First-principles data

BaZr(PO4)2 (P-3) was studied in DFT-HSE06, where its calculated minimum direct band gap equals 6.28 eV and its calculated energy gap including spin-orbit interaction equals 6.22 eV.
DyMoO4Cl (C2/m) was studied in DFT-HSE06 (remark: 4f levels left out), where its calculated minimum direct band gap equals 4.17 eV.
In experiments on BN (hexagonal (layered), P63/mmc), the smallest direct gap is 6.42 eV (film, 300 K, photocurrent excitation spectroscopy). BN (boron nitride) (Fmm2) was studied in GW (G0W0 from r2SCAN), where its calculated minimum direct band gap equals 6.75 eV, its quasiparticle weight at the valence band maximum equals 0.80 and its quasiparticle weight at the conduction band minimum equals 0.84.
CsBiGeI6 (P312) was studied in DFT-HSE06, where its calculated minimum direct band gap equals 3.16 eV, its calculated energy gap including spin-orbit interaction equals 2.15 eV and its calculated direct band gap with SOC equals 2.20 eV.
CrAmTeO6 (P-31c) was studied in DFT-HSE06, where its calculated minimum direct band gap equals 3.27 eV.
Within DFT-HSE06, TlAgICl (P3m1) is found to have a calculated minimum direct band gap of 3.14 eV, a calculated energy gap including spin-orbit interaction of 2.88 eV and a calculated direct band gap with SOC of 2.89 eV.
Within r2SCAN+rVV10, RbLiZnTe2 (I-4m2) is found to have a calculated minimum direct band gap of 2.09 eV and a calculated energy gap including spin-orbit interaction of 1.84 eV.
Within DFT-HSE06, NaYbP2S6 (P-1) is found to have a calculated minimum direct band gap of 1.43 eV.
BaAl4O7 (Pnma) was studied in DFT-HSE06, where its calculated minimum direct band gap equals 5.54 eV and its calculated energy gap including spin-orbit interaction equals 5.55 eV.
Na2SrUBr8 (P2/m) was studied in DFT-HSE06, where its calculated minimum direct band gap equals 2.97 eV.
InSb2S4I (C2/m) was studied in r2SCAN+rVV10, where its calculated minimum direct band gap equals 1.15 eV and its calculated energy gap including spin-orbit interaction equals 0.92 eV.
CaMgZn2H8 (P-3) was studied in DFT-HSE06, where its calculated minimum direct band gap equals 4.79 eV and its calculated energy gap including spin-orbit interaction equals 4.48 eV.
Within DFT-HSE06, BaAu2GeSe2S2 (C2) is found to have a calculated minimum direct band gap of 1.42 eV, a calculated energy gap including spin-orbit interaction of 1.38 eV and a calculated direct band gap with SOC of 1.38 eV.
RbNiInCl6 (P312) was studied in r2SCAN+U+rVV10, where its calculated minimum direct band gap equals 3.91 eV.
Within DFT-HSE06, Yb4Mg3H14 (P-62m) is found to have a calculated minimum direct band gap of 2.39 eV, a calculated energy gap including spin-orbit interaction of 1.84 eV and a calculated direct band gap with SOC of 1.84 eV.
Measurements on Bi2MoO6 (orthorhombic Aurivillius, Pca21) find a band gap of 2.56 eV (powder, UV-vis diffuse reflectance). Bi2MoO6 (Cmce) was studied in DFT-HSE06, where its calculated minimum direct band gap equals 1.18 eV, its calculated energy gap including spin-orbit interaction equals 1.02 eV and its calculated direct band gap with SOC equals 1.24 eV.
As measured, Re3S4Br (phase not stated) has an optical gap of 1.7 eV (single crystal, probably indirect transition, p-type, in 0.5 M H2SO4, photocurrent action spectrum). Within DFT-r2SCAN, Re3S4Br (P21/c) is found to have a calculated minimum direct band gap of 1.91 eV and a calculated energy gap including spin-orbit interaction of 1.84 eV.
C6H7N3OS (P-1) was studied in DFT-HSE06, where its calculated minimum direct band gap equals 3.11 eV and its calculated energy gap including spin-orbit interaction equals 3.07 eV.
Y2NiMnO6 (P21/c) was studied in DFT-HSE06, where its calculated minimum direct band gap equals 3.37 eV.
C24H12I4N2 (P-1) was studied in DFT-HSE06, where its calculated minimum direct band gap equals 2.06 eV, its calculated energy gap including spin-orbit interaction equals 1.97 eV and its calculated direct band gap with SOC equals 1.97 eV.
Within DFT-HSE06, MgFeSnF6 (C2) is found to have a calculated minimum direct band gap of 3.87 eV and a calculated energy gap including spin-orbit interaction of 3.71 eV.
Ag6SiO4(SeO4) (I41/amd) was studied in DFT-HSE06, where its calculated minimum direct band gap equals 0.81 eV, its calculated energy gap including spin-orbit interaction equals 0.81 eV and its calculated direct band gap with SOC equals 0.81 eV.
Within DFT-HSE06, TiNbF6 (I4/mmm) is found to have a calculated minimum direct band gap of 2.14 eV.
Within DFT-r2SCAN, Rb4RuH6 (R-3c) is found to have a calculated minimum direct band gap of 0.71 eV.
Ba3Sr2CaS6 (C2/m) was studied in DFT-HSE06, where its calculated minimum direct band gap equals 3.50 eV and its calculated energy gap including spin-orbit interaction equals 3.11 eV.
Within DFT-HSE06, Cr2Se9 (C2/c) is found to have a calculated minimum direct band gap of 1.17 eV.
Na3Ni5O10 (P-1) was studied in DFT-HSE06, where its calculated minimum direct band gap equals 2.15 eV.
RbGaSnF6 (P3) was studied in DFT-r2SCAN, where its calculated minimum direct band gap equals 5.21 eV and its calculated energy gap including spin-orbit interaction equals 5.00 eV.
Within DFT-HSE06, C7H8Br3N (P21/c) is found to have a calculated minimum direct band gap of 3.45 eV and a calculated energy gap including spin-orbit interaction of 3.29 eV.
Fr2RbMnO4 (Imm2) was studied in DFT-HSE06, where its calculated minimum direct band gap equals 3.45 eV and its calculated energy gap including spin-orbit interaction equals 3.42 eV.
NiCO4 (P21) was studied in DFT-HSE06, where its calculated minimum direct band gap equals 3.52 eV.
Within DFT-HSE06, Cs2RaI4 (C2/m) is found to have a calculated minimum direct band gap of 4.52 eV, a calculated energy gap including spin-orbit interaction of 4.13 eV and a calculated direct band gap with SOC of 4.28 eV.